Computed values

As measured, unstrained Ba2ZrTiO6 (alloy, Pm-3m) has a band gap of 3.3 eV (diffuse reflectance). Within PBE, orthorhombic Ba2ZrTiO6 [Amm2, #38] (sheared by +2.25% between the [010] and [100] axes) is found to have a calculated band gap of 2.80 eV.